{"compound": "orthorhombic ordered Ba0.25Sr0.25Ca0.5O", "space_group": "No. 65", "method": "rigid-ion Morse (force field)", "Hill-averaged shear modulus GH [GPa]": 43.79, "Young's modulus (Voigt–Reuss–Hill average) [GPa]": 111.5, "highest Γ-point phonon frequency of the simulation cell [1/cm]": 542.6, "Poisson's ratio νH in the Hill approximation": 0.272, "longitudinal sound speed in the polycrystalline material [km s⁻¹]": 5.461, "shear sound speed (polycrystalline) [km s⁻¹]": 3.054}
{"compound": "behierite (BTaO4)", "method": "PBEsol", "Hill-averaged shear modulus GH [GPa]": 165.4, "Young's modulus (Voigt–Reuss–Hill average) [GPa]": 417.6, "elastic tensor component C11 [GPa]": 590.6, "elastic tensor component C12 [GPa]": 42.88, "elastic tensor component C13 [GPa]": 187.5}
{"compound": "monoclinic CaLaMg4As4", "space_group": "No. 12", "method": "PET-MAD-S 1.6 (machine-learned potential)", "Hill-averaged shear modulus GH [GPa]": 36.42, "Young's modulus (Voigt–Reuss–Hill average) [GPa]": 89.75, "highest Γ-point phonon frequency of the simulation cell [1/cm]": 313.3, "mixing energy relative to CaMg2As2 and LaMg2As2 in the P-3m1 structure [meV/atom]": -9.850, "Poisson's ratio νH in the Hill approximation": 0.232, "longitudinal sound speed in the polycrystalline material [km s⁻¹]": 5.106}
{"compound": "tetragonal CsAgCaTe2", "space_group": "No. 119", "method": "PET-OMat-S+D3(BJ) (machine-learned potential)", "Hill-averaged shear modulus GH [GPa]": 10.44, "Young's modulus (Voigt–Reuss–Hill average) [GPa]": 26.57, "elastic tensor component C11 [GPa]": 37.29, "elastic tensor component C12 [GPa]": 13.15, "elastic tensor component C13 [GPa]": 12.86, "elastic tensor component C33 [GPa]": 25.41}
{"compound": "CoAu2CuSn2", "space_group": "Immm", "method": "PET-OMat-S (machine-learned potential)", "remark": "not the ground state", "Hill-averaged shear modulus GH [GPa]": 30.34, "Young's modulus (Voigt–Reuss–Hill average) [GPa]": 82.30, "Poisson's ratio νH in the Hill approximation": 0.356, "longitudinal sound speed in the polycrystalline material [km s⁻¹]": 3.440, "shear sound speed (polycrystalline) [km s⁻¹]": 1.625, "θD^el [K]": 207.2}
{"compound": "monoclinic MgMnCu4Si2S8", "space_group": "No. 6", "method": "PET-OMat-S (machine-learned potential)", "Hill-averaged shear modulus GH [GPa]": 29.21, "Young's modulus (Voigt–Reuss–Hill average) [GPa]": 77.65, "highest Γ-point phonon frequency of the simulation cell [1/cm]": 498.5, "mixing energy relative to MgCu2SiS4 and MnCu2SiS4 in the Pmn21 structure [meV/atom]": 0.167, "Poisson's ratio νH in the Hill approximation": 0.329, "longitudinal sound speed in the polycrystalline material [km s⁻¹]": 5.665}
{"compound": "wurtzite GaN", "method": "r2SCAN", "Hill-averaged shear modulus GH [GPa]": 111.7, "Young's modulus (Voigt–Reuss–Hill average) [GPa]": 281.2, "elastic tensor component C11 [GPa]": 358.5, "elastic tensor component C12 [GPa]": 132.3, "elastic tensor component C13 [GPa]": 94.46, "elastic tensor component C33 [GPa]": 390.3, "expt.": "shear modulus = 121 GPa (hexagonal, Voigt average of measured single-crystal stiffnesses), Young's modulus = 295 GPa (nanoindentation), C11 = 390 GPa (298 K), C12 = 145 GPa (wurtzite), C13 = 106 GPa (single crystal, 300 K), C33 = 398 GPa (single crystal, 300 K)"}
{"compound": "tetragonal LaRhGa6", "space_group": "No. 123", "method": "PET-OMAD-S (machine-learned potential)", "Hill-averaged shear modulus GH [GPa]": 25.20, "Young's modulus (Voigt–Reuss–Hill average) [GPa]": 68.46, "elastic tensor component C11 [GPa]": 111.8, "elastic tensor component C12 [GPa]": 59.73, "elastic tensor component C13 [GPa]": 69.49, "elastic tensor component C33 [GPa]": 103.6}
{"compound": "tetragonal ordered MnAl0.75In0.25", "space_group": "No. 139", "method": "MACE-MPA-0 (machine-learned potential)", "remark": "doubtful: it relaxed to a cell whose proportions differ from the given one's by over 8%", "Hill-averaged shear modulus GH [GPa]": 62.43, "Young's modulus (Voigt–Reuss–Hill average) [GPa]": 161.4, "highest Γ-point phonon frequency of the simulation cell [1/cm]": 300.0, "mixing energy relative to MnAl and MnIn in the P4/mmm structure [meV/atom]": 63.53, "Poisson's ratio νH in the Hill approximation": 0.293, "longitudinal sound speed in the polycrystalline material [km s⁻¹]": 5.962}
{"compound": "Cs2KNaOAt2", "space_group": "Immm", "method": "HSE06", "Hill-averaged shear modulus GH [GPa]": 4.26, "Young's modulus (Voigt–Reuss–Hill average) [GPa]": 11.35, "highest Γ-point phonon frequency of the simulation cell [1/cm]": 275.3, "Poisson's ratio νH in the Hill approximation": 0.332, "longitudinal sound speed in the polycrystalline material [km s⁻¹]": 1.948, "shear sound speed (polycrystalline) [km s⁻¹]": 0.976}
{"compound": "RhCu3", "space_group": "Cmmm", "method": "PET-OMat-S (machine-learned potential)", "Hill-averaged shear modulus GH [GPa]": 55.71, "Young's modulus (Voigt–Reuss–Hill average) [GPa]": 150.5, "Poisson's ratio νH in the Hill approximation": 0.351, "longitudinal sound speed in the polycrystalline material [km s⁻¹]": 4.992, "shear sound speed (polycrystalline) [km s⁻¹]": 2.392, "θD^el [K]": 344.9}
{"compound": "AgNiIn3", "space_group": "P3m1", "method": "PET-OMat-S (machine-learned potential)", "Hill-averaged shear modulus GH [GPa]": 25.86, "Young's modulus (Voigt–Reuss–Hill average) [GPa]": 68.87, "elastic tensor component C11 [GPa]": 95.15, "elastic tensor component C12 [GPa]": 56.33, "elastic tensor component C13 [GPa]": 45.40, "elastic tensor component C33 [GPa]": 131.9}
{"compound": "rhombohedral ordered TiPtSn0.5Si0.5", "space_group": "No. 160", "method": "PET-OMat-S (machine-learned potential)", "Hill-averaged shear modulus GH [GPa]": 62.68, "Young's modulus (Voigt–Reuss–Hill average) [GPa]": 164.6, "elastic tensor component C11 [GPa]": 234.4, "elastic tensor component C12 [GPa]": 106.3, "elastic tensor component C13 [GPa]": 96.81, "elastic tensor component C33 [GPa]": 252.7}
{"compound": "rhombohedral ordered In0.5Al0.5P0.25Sb0.75", "space_group": "No. 160", "method": "MACE-MPA-0 (machine-learned potential)", "Hill-averaged shear modulus GH [GPa]": 20.99, "Young's modulus (Voigt–Reuss–Hill average) [GPa]": 55.08, "elastic tensor component C11 [GPa]": 82.06, "elastic tensor component C12 [GPa]": 34.57, "elastic tensor component C13 [GPa]": 29.85, "elastic tensor component C33 [GPa]": 86.81}
{"compound": "tetragonal Ca2PdIn", "space_group": "No. 123", "method": "PET-MAD-S 1.6 (machine-learned potential)", "Hill-averaged shear modulus GH [GPa]": 22.22, "Young's modulus (Voigt–Reuss–Hill average) [GPa]": 57.63, "elastic tensor component C11 [GPa]": 71.46, "elastic tensor component C12 [GPa]": 31.93, "elastic tensor component C13 [GPa]": 40.38, "elastic tensor component C33 [GPa]": 57.68}
{"compound": "3C-GeC", "method": "PET-OMAD-S (machine-learned potential)", "Hill-averaged shear modulus GH [GPa]": 141.3, "Young's modulus (Voigt–Reuss–Hill average) [GPa]": 335.0, "elastic tensor component C11 [GPa]": 310.6, "elastic tensor component C12 [GPa]": 111.1, "elastic tensor component C44 [GPa]": 178.3, "highest Γ-point phonon frequency of the simulation cell [1/cm]": 744.6}
{"compound": "In6P3As2Sb", "space_group": "P-4m2", "method": "PBEsol", "Hill-averaged shear modulus GH [GPa]": 26.87, "Young's modulus (Voigt–Reuss–Hill average) [GPa]": 69.80, "elastic tensor component C11 [GPa]": 98.53, "elastic tensor component C12 [GPa]": 29.82, "elastic tensor component C13 [GPa]": 45.65, "elastic tensor component C33 [GPa]": 81.57}
{"compound": "trigonal InGeTe3", "space_group": "No. 162", "method": "rVV10", "Hill-averaged shear modulus GH [GPa]": 14.60, "Young's modulus (Voigt–Reuss–Hill average) [GPa]": 38.06, "elastic tensor component C11 [GPa]": 61.62, "elastic tensor component C12 [GPa]": 26.01, "elastic tensor component C13 [GPa]": 21.96}
{"compound": "rhombohedral Ba2MgPd", "space_group": "No. 160", "method": "MACE-MPA-0 (machine-learned potential)", "Hill-averaged shear modulus GH [GPa]": 4.86, "Young's modulus (Voigt–Reuss–Hill average) [GPa]": 13.02, "elastic tensor component C11 [GPa]": 26.31, "elastic tensor component C12 [GPa]": 19.77, "elastic tensor component C13 [GPa]": 4.87, "elastic tensor component C33 [GPa]": 18.71}
{"compound": "orthorhombic PtRh", "space_group": "No. 59", "method": "PET-OMAD-S (machine-learned potential)", "Hill-averaged shear modulus GH [GPa]": 124.1, "Young's modulus (Voigt–Reuss–Hill average) [GPa]": 324.1, "Poisson's ratio νH in the Hill approximation": 0.306, "longitudinal sound speed in the polycrystalline material [km s⁻¹]": 5.048, "shear sound speed (polycrystalline) [km s⁻¹]": 2.670, "θD^el [K]": 366.8}
{"compound": "rhombohedral SnPb3S8", "space_group": "No. 148", "method": "PET-OMat-S (machine-learned potential)", "Hill-averaged shear modulus GH [GPa]": 9.99, "Young's modulus (Voigt–Reuss–Hill average) [GPa]": 27.61, "highest Γ-point phonon frequency of the simulation cell [1/cm]": 463.9, "Poisson's ratio νH in the Hill approximation": 0.382, "longitudinal sound speed in the polycrystalline material [km s⁻¹]": 3.256, "shear sound speed (polycrystalline) [km s⁻¹]": 1.421}
{"compound": "tetragonal MgSc3FeCo", "space_group": "No. 139", "method": "PET-OMat-S (machine-learned potential)", "Hill-averaged shear modulus GH [GPa]": 38.55, "Young's modulus (Voigt–Reuss–Hill average) [GPa]": 97.78, "highest Γ-point phonon frequency of the simulation cell [1/cm]": 301.5, "mixing energy relative to MgSc3Co2 and MgSc3Fe2 in the P4/mmm structure [meV/atom]": -9.456, "Poisson's ratio νH in the Hill approximation": 0.268, "longitudinal sound speed in the polycrystalline material [km s⁻¹]": 5.375}
{"compound": "trigonal ordered Cd0.125Hg0.375Zn0.5S", "space_group": "No. 156", "method": "PET-OMat-S+D3(BJ) (machine-learned potential)", "Hill-averaged shear modulus GH [GPa]": 21.71, "Young's modulus (Voigt–Reuss–Hill average) [GPa]": 58.49, "elastic tensor component C11 [GPa]": 88.57, "elastic tensor component C12 [GPa]": 49.39, "elastic tensor component C13 [GPa]": 45.29, "elastic tensor component C33 [GPa]": 120.1}
{"compound": "tetragonal La2P", "space_group": "No. 141", "method": "MACE-MPA-0 (machine-learned potential)", "Hill-averaged shear modulus GH [GPa]": 20.33, "Young's modulus (Voigt–Reuss–Hill average) [GPa]": 51.94, "elastic tensor component C11 [GPa]": 106.1, "elastic tensor component C12 [GPa]": 15.68, "elastic tensor component C13 [GPa]": 19.54, "elastic tensor component C33 [GPa]": 48.65}